DFT results

Crystal, Space group, Case, Method, Remark, Result, experiment
rhombohedral La4Ti3O12, R-3, -, HSEsol, -, calculated least direct gap 4.60 eV; density 6.55 g/cm³; energy above competing phases 7 meV/atom, "band gap 3.95 eV (powder, diffuse reflectance onset)"
monoclinic ordered CdSnSb1.5P0.5, C2, (001) slab, r2SCAN, -, surface energy 0.5 J/m², -
RbBa23Sr8O32, P4/mmm, -, r2SCAN, -, shear modulus 35 GPa; Young's modulus 92 GPa, -
Na3Sr9Ag2, P-3m1, -, r2SCAN, -, net moment 0.0 μB per atom, -
Ba5Ge2N6, C2/c, Tc on Ge's site, "the study of a defect (r2SCAN, against HSE06's band edges)", -, "defect's formation energy in mid-gap, under the growth that favours it 0.27 eV; defect's formation energy in mid-gap on its cheapest site, under the growth that favours it 0.27 eV", -
tetragonal YAu2, I4/mmm, -, r2SCAN+rVV10, -, bulk modulus 115 GPa, -
Hf4Bi3Te, P-6m2, -, r2SCAN, -, volume 26 Å³ per atom, -
tetragonal Ti5SiSb2, I4/mcm, -, r2SCAN, -, bulk modulus 131 GPa, -
hexagonal SrTaSe3, P6_3/mmc, (21-30) slab, r2SCAN+rVV10, perhaps lowered by a distortion, surface energy 0.3 J/m², -
Zn2SnO4, P4122, -, HSE06, -, calculated band gap 3.3 eV, -
tetragonal NdCo4Sn6, I-42m, -, r2SCAN+rVV10, -, density 8.75 g/cm³; energy above competing phases 36 meV/atom; states at Fermi level 0.43 per eV per atom, -
tetragonal ordered BaZr0.75Ti0.25O3, P4/mmm, -, r2SCAN, -, density 6.14 g/cm³; energy above competing phases 12 meV/atom; cohesive energy 6.74 eV/atom, -
monoclinic ordered Sr0.875Ca0.125Ta2O6, Cm, -, r2SCANh, -, calculated band gap with spin-orbit coupling 4.74 eV; density 7.65 g/cm³; energy above competing phases 2 meV/atom, -
monoclinic Sc2GeO5, C2/c, -, r2SCAN, -, depth of the self-trapped hole's level 2.03 eV; hole self-trapping energy 0.753 eV, -
ScTe2S, Cmcm, -, r2SCAN+D4, -, energy of formation -1.0 eV per atom, -
tetragonal GaGe2Sb, I-42d, sodium interstitial, a hydrogen-like model (on r2SCAN+rVV10's band mass), a hydrogen-like estimate, "defect's donor level, below the conduction-band bottom 0.00 eV; defect's deepest level, from the nearer band edge 0.00 eV", -
monoclinic BaPt2SnBi, P2_1/m, "neutral vacant tin site, tin chemical potential at its upper limit", r2SCAN+rVV10, -, defect formation energy 2.3 eV, -
Tm3N2, P-3m1, (10-13) surface, r2SCAN+D4, -, work function 2.7 eV, -
tetragonal SrZnBi2, I4/mmm, (114) slab, PBEsol, -, work function 3.7 eV, -
hexagonal InAlO3, P6_3/mmc, lithium interstitial, a hydrogen-like model (on r2SCAN's band mass), a hydrogen-like estimate, "defect's donor level, below the conduction-band bottom 0.04 eV; defect's deepest level, from the nearer band edge 0.04 eV", -
rhombohedral NaTlO2, R-3m, (10-14) slab, r2SCAN+rVV10, -, semilocal electron affinity 4.46 eV; semilocal ionisation energy 5.43 eV, -
orthorhombic Ba4Cu2Sc2O9, Pmmm, -, r2SCAN, the magnetic order is undecided, largest atomic moment 0.20 μB; magnetisation 0.02 T; size of the spin polarisation at Fermi level 85 %; lead of parallel spins over the best other order 0.0 meV per magnetic atom, -
Sc2NiSi3, P21/m, (001) surface, r2SCAN, "on (001), next to Sc and Si", barrier to splitting gaseous H2 in r2SCAN 0.371 eV; barrier to splitting adsorbed H2 in r2SCAN 0.54 eV; transition-state energy for splitting H2 in r2SCAN 0.37 eV; energy of H2's fragments side by side in r2SCAN -0.74 eV, -
orthorhombic GdMg2Cu, Cmcm, -, r2SCAN, -, volume 22 Å³ per atom, -
Pt2Te, Pnma, -, r2SCAN, -, calculated band gap 0.0 eV, -
orthorhombic LaPdCd2, Cmcm, (170) slab, r2SCAN, -, surface energy 1.1 J/m², -
tetragonal PbAc4Se3, I4/mmm, -, r2SCAN+rVV10, -, elongation of the equilibrium shape 1.06; flatness of the equilibrium shape 1; mean surface energy of the equilibrium shape 0.683 J/m²; formation energy of a 5 nm particle -1.638 eV per atom, -
ScMnSi, P-62m, -, r2SCAN, -, density 4.30 g/cm³; energy above competing phases 8 meV/atom; cohesive energy 4.64 eV/atom; states at Fermi level 0.56 per eV per atom, "density 4.44 g/cm³ (Fe2P type, X-ray density, X-ray diffraction)"
monoclinic Hf3FeGe3, C2/m, -, r2SCAN, -, energy of formation -0.6 eV per atom, -
Be3N2, P63/mmc, -, r2SCAN+rVV10, -, bulk modulus 224 GPa, -
hexagonal Hf2RuAl3, P6_3/mmc, -, r2SCAN, the magnetic order is undecided, largest atomic moment 0.13 μB; magnetisation 0.05 T; size of the spin polarisation at Fermi level 28 %; lead of parallel spins over the best other order 3 meV per magnetic atom, -
orthorhombic GaIrO4, Cmmm, -, r2SCAN, -, bulk modulus 236 GPa, -